{"formula": "tetragonal Ca3Al2O6", "sg": "I4/mmm", "xc": "a hybrid's calculation of manganese's light (HSE06 ΔSCF on r²SCAN+U's structure, scaled to measurement)", "Mn²⁺ emission energy [eV]": 1.588}
{"formula": "cubic ZrPdSb", "sg": "F-43m", "xc": "r2SCAN", "cell volume per atom [Å³/atom]": 21.7, "experiment": "ZrPdSb (Pnma): volume 19.17 Å³/atom (diffraction)"}
{"formula": "NiSi2P3", "sg": "Imm2", "xc": "r2SCAN", "net magnetization [μB/atom]": 0.00}
{"formula": "cubic TaMn3(210) slab", "sg": "Fm-3m", "xc": "r2SCAN", "E_surf [J/m2]": 2.10}
{"formula": "Cd2Ge2AsP3", "sg": "C2", "case": "(30-1) surface", "xc": "r²SCAN+rVV10", "E_surf [J/m2]": 0.84}
{"formula": "orthorhombic SrCu2GeSe4(011) slab", "sg": "Ama2", "xc": "r2SCAN", "remark": "may be polar", "E_surf [J/m2]": 0.47}
{"formula": "triclinic Cu(SCN)2", "sg": "P-1", "xc": "HSE06", "calculated smallest direct gap [eV]": 2.27, "experiment": "band gap 1.3 eV (triclinic chain structure, powder, diffuse reflectance)"}
{"formula": "ZnGeO3 ilmenite", "xc": "r2SCAN", "hydrogenic donor binding energy [meV]": 21.9, "donor Bohr radius [angstrom]": 23.4, "static dielectric constant for point-charge screening": 14.0}
{"formula": "alpha-GaAsO4", "sg": "P3_121", "case": "neutral vacant O site", "xc": "HSE06", "net magnetic moment of the vacancy supercell relative to the pristine supercell [Bohr magnetons]": 0.00}
{"formula": "hexagonal Ga4Se3S(0001) slab", "sg": "P-6m2", "xc": "HSE06, as a correction to r²SCAN+rVV10", "HSE06 depth of the valence band maximum below the vacuum level [eV]": 5.45, "electron affinity χ of the lowest-energy surface calculated with HSE06 [eV]": 3.61}
{"formula": "rhombohedral Hf4C3P", "sg": "R-3m", "xc": "r2SCAN", "net magnetization [μB/atom]": 0.00}
{"formula": "orthorhombic LaMg2Pd", "sg": "Cmcm", "case": "H at an interstitial site", "xc": "r2SCAN", "net cell magnetic moment change ΔM for one added H atom [Bohr magnetons]": 0.00}
{"formula": "tetragonal Ag8CdZn15B8O32", "sg": "I-4", "xc": "r²SCANh", "calculated energy gap including spin-orbit interaction [eV]": 1.77, "ρ_calc [g/cm³]": 6.36, "formation energy with respect to competing phases [meV/atom]": 47}
{"formula": "VSi31O64", "sg": "C2", "xc": "r2SCAN", "cell volume per atom [Å³/atom]": 14.4}
{"formula": "hexagonal TaSi2", "case": "Tc at infinite dilution", "xc": "r2SCAN", "ΔH_sol(Tc on Ta site) [eV]": -1.09, "solution energy of Tc on the Ta site at saturation [eV]": 0.48, "change in supercell volume on replacing one tantalum atom with technetium [Å³]": -4.9, "Tc–vacancy binding energy for Tc on the Ta site [eV]": 0.36}
{"formula": "rhombohedral Ba7Ti2Nb4O21", "sg": "R-3m", "xc": "r2SCAN", "shear modulus of elasticity [GPa]": 60, "modulus of elasticity in tension [GPa]": 156}
{"formula": "orthorhombic BaPtAs2", "sg": "Cmcm", "xc": "r2SCAN", "net magnetization [μB/atom]": 0.00}
{"formula": "hexagonal Sm2RhGe3(10-12) slab", "sg": "P6_3/mmc", "xc": "r2SCAN", "E_surf [J/m2]": 1.30}
{"formula": "monoclinic In2CrTe4", "sg": "C2/m", "xc": "HSE06+D3", "formation energy [eV per atom]": -0.42}
{"formula": "orthorhombic Pd4Ge", "sg": "Cmmm", "xc": "r2SCAN", "formation energy [eV per atom]": -0.33}
{"formula": "monoclinic TiV2O6", "sg": "Cm", "xc": "r²SCAN+U", "calculated smallest direct gap [eV]": 1.20}
{"formula": "hexagonal NaCl", "sg": "P6_3/mmc", "xc": "r2SCAN", "formation energy [eV per atom]": -2.04, "experiment": "NaCl (Fm-3m): formation enthalpy -2.13 eV/atom (298 K, bomb calorimetry)"}
{"formula": "ZrTi2O", "sg": "Cmmm", "xc": "r²SCAN+rVV10", "ρ_calc [g/cm³]": 5.73, "formation energy with respect to competing phases [meV/atom]": -30, "cohesive energy (E_coh) [eV per atom]": 6.24, "DOS(EF) [per eV per atom]": 0.56}
{"formula": "Mg8Be7SnTe16", "sg": "P1", "case": "no spin", "xc": "HSEsol", "calculated band gap Eg [eV]": 1.46}
{"formula": "orthorhombic MgZn4O5(010) slab", "sg": "Cmc2_1", "xc": "r2SCAN", "E_surf [J/m2]": 1.18}
{"formula": "stannite Cu2ZnGeS4", "sg": "I-42m", "xc": "DD-RSH-CAM with spin-orbit coupling", "calculated band gap Eg [eV]": 2.13, "experiment": "band gap 2.25 eV (stannite, 300 K, direct)"}
{"formula": "Sc3P2Te", "sg": "P63/mmc", "xc": "r2SCAN", "bulk modulus K [GPa]": 91}
{"formula": "rock-salt LaSe", "xc": "r²SCAN+rVV10", "cell volume per atom [Å³/atom]": 28.1, "experiment": "volume 27.65 Å³/atom (diffraction)"}
{"formula": "orthorhombic Cs2WF7", "sg": "Pnma", "xc": "r²SCAN+U", "bulk modulus K [GPa]": 17}
{"formula": "orthorhombic Sc3ZrN4", "sg": "Cmmm", "xc": "r2SCAN", "elongation of the crystal's equilibrium form": 1.02, "equilibrium morphology flatness": 1, "surface energy weighted by Wulff facet area fractions [J/m2]": 1.45, "formation energy of a 5 nm nanoparticle [eV per atom]": -2.008, "Wadell sphericity of the Wulff polyhedron": 0.81}
{"formula": "monoclinic Ga6SnTe10", "sg": "C2", "xc": "r²SCAN+rVV10", "calculated band gap Eg [eV]": 0.90}
{"formula": "cubic HfO2", "xc": "r2SCAN", "bulk modulus K [GPa]": 271, "experiment": "HfO2 (PbCl2 type, Pnma): bulk modulus 340 GPa"}